Computed values

formula & symmetry & case & functional & remark & result & observed \\
\hline
Hg2Te & P-3m1 & - & r2SCAN & - & formation energy -0.02 eV per atom & - \\
Ag2NiGa2Te5 & Cm & - & HSE06 & - & calculated band gap 0.00 eV & - \\
Bi25FeO39 & P1 & - & r2SCAN+U & - & volume 16.5 Å³ per atom & - \\
CsRbLa2Si2O8 & P2_1 & temperature: 300 & r2SCAN & - & lattice thermal conductivity in its best direction at 300 K by the Boltzmann equation in r2SCAN 1.46 W/(m K); mean lattice thermal conductivity with one isotope of each element at 300 K by the Boltzmann equation in r2SCAN 1.31 W/(m K); share of the heat-carrying phonons' scattering that is by four-phonon collisions at 300 K by the Boltzmann equation in r2SCAN 9.0 %; free path beyond which half of the heat is carried at 300 K by the Boltzmann equation in r2SCAN 8.9 nm; lattice thermal conductivity along a at 300 K by the Boltzmann equation in r2SCAN 1.34 W/(m K); lattice thermal conductivity along b at 300 K by the Boltzmann equation in r2SCAN 1.46 W/(m K) & - \\
BaGa2SiS6 & P1 & - & HSE06 & - & calculated band gap 3.89 eV & BaGa2SiS6 (alloy, R3): band gap 3.75 eV \\
AcTiO3 & Pnma & - & r2SCAN & - & formation energy -3.52 eV per atom & - \\
beryllium orthosilicate (Be2SiO4) & I-42d & temperature: 300, mass of: Si, mass: 72.6 & Boltzmann equation in r2SCAN, with Si's mass set to 72.6 & - & share of the lattice thermal conductivity that is tunnelling between modes at 300 K by the Boltzmann equation in r2SCAN, with one element's mass changed 0.62 %; share of the heat-carrying phonons' scattering that is by four-phonon collisions at 300 K by the Boltzmann equation in r2SCAN, with one element's mass changed 1.5 %; free path beyond which half of the heat is carried at 300 K by the Boltzmann equation in r2SCAN, with one element's mass changed 151.0 nm; lattice thermal conductivity along a at 300 K by the Boltzmann equation in r2SCAN, with one element's mass changed 65.44 W/(m K); lattice thermal conductivity along b at 300 K by the Boltzmann equation in r2SCAN, with one element's mass changed 65.44 W/(m K); lattice thermal conductivity along c at 300 K by the Boltzmann equation in r2SCAN, with one element's mass changed 67.72 W/(m K) & - \\
NH4Ga4F12 & P3m1 & wavelength: 633, thickness: 10 & r2SCAN & - & least plasma energy over polarisations 1.99 eV; ratio of the second-greatest to the greatest of the three principal plasma energies 0.77; width of the clear window above the lowest plasmon 7.03 eV; reflectance at 633 nm 43 %; plasmonic quality −ε1/ε2 at 633 nm 0.44; lightness L* 36 & - \\
YAuTe2 & P3m1 & - & HSE06 & - & magnetic moment 0.00 μB per atom & - \\
barium iodate (Ba(IO3)2) & Cc & - & DD-r2SCANH with spin-orbit coupling & - & excess of the least direct gap over the band gap by DD-r2SCANH 0.09 eV & - \\
Al2Si5C5N2 & R3m & - & r2SCAN & - & bulk modulus 221 GPa & - \\
LaIrO3 & Pnma & (011) slab & r2SCAN & may be polar & surface energy 1.57 J/m² & - \\
Co3Ge2Si & P-6 & - & r2SCAN & - & magnetic moment 0.00 μB per atom & - \\
Rb2Er(SeO3)F3 & R3m & - & r2SCAN+rVV10 & - & formation energy -2.78 eV per atom & - \\
beta-boric oxide & - & (010) slab & r2SCAN & - & surface energy 0.63 J/m² & B2O3 (phase not stated): mean surface energy 0.096 J/m² (solid) \\
MnPtAs & F-43m & - & r2SCAN & - & volume 17.9 Å³ per atom & - \\
CsMgAlF6 & Imma & temperature: 300 & Boltzmann equation in r2SCAN & - & mean lattice thermal conductivity in r2SCAN at 300 K 2.3 W/(m K); lattice thermal conductivity in its worst direction at 300 K by the Boltzmann equation in r2SCAN 1.92 W/(m K); ratio of the best direction's lattice thermal conductivity to the worst's at 300 K by the Boltzmann equation in r2SCAN 1.49; mean width of the phonons, as a share of their frequency, at 300 K by the Boltzmann equation in r2SCAN 2.60 %; share of the lattice thermal conductivity that is tunnelling between modes at 300 K by the Boltzmann equation in r2SCAN 21.00 % & - \\
CdI & R-3m & - & DD-RSH-CAM with spin-orbit coupling & - & calculated excess of the least direct gap over the band gap by DD-RSH-CAM 0.00 eV & - \\
TcGa2Sn & Cmce & - & r2SCAN+rVV10 & - & volume 19.9 Å³ per atom & - \\
Sb4As3Se & Pm & (001) slab & r2SCAN+rVV10 & - & surface energy 0.29 J/m² & - \\
Sc4CN3 & Pm-3m & - & r2SCAN, for the best-conducting or the mean polarisation & above a zero of ε1 at 1.40 eV that is too damped to count & energy of the lowest plasmon for the best-conducting or the mean polarisation 12.65 eV & - \\
GdAu3O6 & P31m & - & HSE06 & - & calculated least direct gap 3.60 eV; calculated band gap with spin-orbit coupling 3.21 eV; density 10.44 g/cm³; energy above competing phases -18 meV/atom & - \\
GeSb4Te6I2 & C222_1 & - & r2SCAN & - & calculated Kane energy of the transition across the least direct gap 0.03 eV & - \\
ScMn2Ge2 & I4/mmm & - & r2SCAN & - & density 5.99 g/cm³; energy above competing phases 36 meV/atom; cohesive energy 4.09 eV/atom; states at Fermi level 0.67 per eV per atom & - \\
Cs4Au3Cl & I4/mmm & - & r2SCAN's bands fitted to HSE06's (with spin-orbit coupling) & - & band gap of the bands used, in HSE06 with spin-orbit coupling, negative for an overlap 2.69 eV & - \\
Zn2HfSnN4 & Pc & - & r2SCAN & - & electronic permittivity by r2SCAN 6.15 & - \\
ordered Sn0.75Ge0.25S & R3 & - & r2SCANh & - & calculated band gap 1.98 eV & Sn0.75Ge0.25S (Pnma): band gap 1.27 eV (nanostructure, diffuse reflectance) \\
Os3B & R-3c & - & r2SCAN & - & density 19.23 g/cm³; cohesive energy 7.26 eV/atom; states at Fermi level 1.031 per eV per atom & - \\
Ge2V2O7 & C2/c & - & r2SCAN+U & - & calculated least direct gap 1.96 eV & - \\
MgTiB2O6 & R-3 & temperature: 300 & Boltzmann equation in PET-MAD, on a structure that the potential relaxed and DFT didn't & - & share of the lattice thermal conductivity that is tunnelling between modes at 300 K by the Boltzmann equation in a learned potential 3.87 %; share of the heat-carrying phonons' scattering that is by four-phonon collisions at 300 K by the Boltzmann equation in a learned potential 5.9 %; free path beyond which half of the heat is carried at 300 K by the Boltzmann equation in a learned potential 19.9 nm; lattice thermal conductivity along a at 300 K by the Boltzmann equation in a learned potential 12.13 W/(m K); lattice thermal conductivity along b at 300 K by the Boltzmann equation in a learned potential 12.13 W/(m K); lattice thermal conductivity along c at 300 K by the Boltzmann equation in a learned potential 8.39 W/(m K) & - \\
Cs9Sc(BO3)4 & C2 & - & r2SCAN & - & formation energy -2.26 eV per atom & - \\
Y2CS & P6_3/mmc & wavelength: 850, thickness: 600, diameter: 5, bias: 1.2, gap: HSE06, bands: hse06 & AMSET (on HSE06's bands) & - & mobility of electrons in the photodiode 256.4 cm²/(V s); mobility of holes in the photodiode 108.2 cm²/(V s) & - \\